{"compound": "HfSiC2", "space_group": "Cm", "system": "Al_{Si} (site 1 of 4), sublattice concentration 1/12", "method": "AM05", "remark": "doubtful: it includes the strain energy of another functional's geometry", "substitution energy [eV]": 0.82}
{"compound": "Au5Ag", "space_group": "C2/m", "method": "DFT (LDA)", "remark": "doubtful: it includes the strain energy of another functional's geometry", "ΔH_f [eV per atom]": 0.01}
{"compound": "InAl2N3", "space_group": "Cm", "method": "DFT-PBE", "lattice parameter a [Å]": 12.08, "b [Å]": 3.255, "unit-cell parameter c [Å]": 7.724}
{"compound": "W2Mo3", "space_group": "C2/m", "method": "DFT-PBEsol", "DOS within ~0.2 eV of E_F [states/eV per atom]": 0.543}
{"compound": "Au3CuNi2Sn2", "space_group": "Amm2", "system": "Co_{Cu}, sublattice concentration 1/4", "method": "MACE-MPA-0 (machine-learned potential)", "remark": "doubtful: it relaxed to a cell whose proportions differ from the given one's by over 8%", "substitution energy [eV]": 0.56}
{"compound": "YNbO4", "space_group": "P21", "system": "(100) surface, 15.3 Å film", "method": "HSE03", "E_vac − E_CBM [eV]": 3.95}
{"compound": "MnP-type PdSi", "space_group": "Pnma", "system": "(010) slab, 3.5 Å thin film", "method": "PET-OMat-S (machine-learned potential)", "surface formation energy [J/m²]": 1.16}
{"compound": "CaCO", "space_group": "I4mm", "method": "MACE-MPA-0 (machine-learned potential)", "elastic stiffness constant C44 [GPa]": 16.64, "Poisson's ratio (Hill)": 0.346, "longitudinal sound speed in the polycrystalline material [km s⁻¹]": 7.229, "polycrystalline transverse sound velocity [km s⁻¹]": 3.506, "Debye characteristic temperature from elastic data [K]": 480.8}
{"compound": "Li2TaSbO6", "space_group": "R-3", "method": "MACE-MPA-0 (machine-learned potential)", "mean atomic volume [Å3/atom]": 10.9}
{"compound": "BiSbSe2Te", "space_group": "C2/m", "system": "freestanding sheet, 2 monolayers", "method": "PBE+D3(BJ)", "calculated VBM–CBM gap [eV]": 0.52, "lab value": "bulk BiSbSe2Te (alloy, R-3m): band gap = 0.16 eV (300 K, onset of infrared transmittance)"}
{"compound": "RbInBr4", "space_group": "P21/c", "system": "(010) slab, 3.6 Å thin film", "method": "DFT-r2SCAN", "calculated VBM–CBM gap [eV]": 2.85}
{"compound": "GaAl2B3N6", "space_group": "P3m1", "system": "Si_{B} (site 2 of 3), sublattice concentration 1/12", "method": "DFT-PBEsol", "remark": "doubtful: the moment doesn't fit the electron count, so bands are partly filled on this k-mesh", "calculated widest band gap in the vicinity of the Fermi level [eV]": 1.740, "calculated energy of the lowest unoccupied state relative to the highest occupied state [eV]": 0.000}
{"compound": "ordered Mg0.5Zn0.5Sn0.5Ge0.5O3", "space_group": "R3", "method": "DFT-PBEsol", "electron effective mass m* [m0]": 0.25}
{"compound": "Hf2CN", "space_group": "P-3m1", "system": "(10-10) slab, 11.0 Å thin film", "method": "DFT-PBE", "DOS within ~0.2 eV of E_F [states/eV per atom]": 0.494}
{"compound": "HgSiCSe", "system": "Si_{Se}^{0} in a sheet, in-plane strain ε_xx = ε_yy = +1.5%, 36 atoms per cell, elemental reference states", "method": "WC", "remark": "doubtful: it includes the strain energy of another functional's geometry", "E_f [eV]": 0.71}
{"compound": "PdNi", "space_group": "R-3m", "method": "DFT-PBE", "DOS within ~0.4 eV of E_F [states/eV per atom]": 1.459, "spin polarization near the Fermi level [%]": -56.93, "largest local spin magnetic moment μ_spin [Bohr magnetons]": 0.843}
{"compound": "Ni3In2S2", "space_group": "R-3m", "system": "neutral Ni-on-In antisite (6-fold site), 28-atom cell", "method": "DFT-PBE", "mean radial displacement of the defect's first coordination shell (positive outward) [Å]": -0.013, "maximum atomic displacement in the host lattice [Å]": 0.043}
{"compound": "β-Si3N4", "system": "(0001) slab, 4.4 Å thin film", "method": "DFT (LDA)", "calculated minimum direct band gap [eV]": 1.338, "lab value": "bulk Si3N4 (cubic spinel, Fd-3m): band gap = 4.8 eV (powder, soft X-ray absorption and emission spectroscopy)"}
{"compound": "MoSTe", "space_group": "R3m", "system": "freestanding sheet, 1-layer", "method": "PBE+D3(BJ)", "average nearest-neighbor distance ⟨d_NN⟩ [Å]": 2.517, "distance between the outermost atomic planes [Å]": 3.389, "lattice parameter a [Å]": 3.321}
{"compound": "Sn3Se2Te", "space_group": "P-3m1", "method": "DFT-PBE", "ΔH_f [eV per atom]": -0.38}
{"compound": "B2 NiAl", "system": "(110) slab, 8.2 Å thin film", "method": "DFT-PBE", "average nearest-neighbor distance ⟨d_NN⟩ [Å]": 2.454, "vertical distance between the film's topmost and bottommost nuclei [Å]": 6.261, "minimum atomic pair distance r_min [Å]": 2.410}
{"compound": "Zr3Al", "space_group": "P63/mmc", "system": "(0001) surface, 7.5 Å film", "method": "DFT-PBEsol", "surface formation energy [J/m²]": 1.89}
{"compound": "TiVTe4", "space_group": "P2/m", "method": "LDA (VWN)", "total magnetic moment per atom [Bohr magnetons per atom]": 0.15}
{"compound": "LaYAl6", "space_group": "P-6m2", "method": "DFT-PBEsol", "DOS within ~0.4 eV of E_F [states/eV per atom]": 0.338, "VRH shear modulus G [GPa]": 44.08, "modulus of elasticity (Hill average) [GPa]": 109.6, "largest normal-mode wavenumber at the simulation cell's Brillouin-zone center [1/cm]": 325.5, "mixing energy relative to YAl3 and LaAl3 in the P63/mmc structure [meV per atom]": 11.57, "Poisson's ratio (Hill)": 0.243}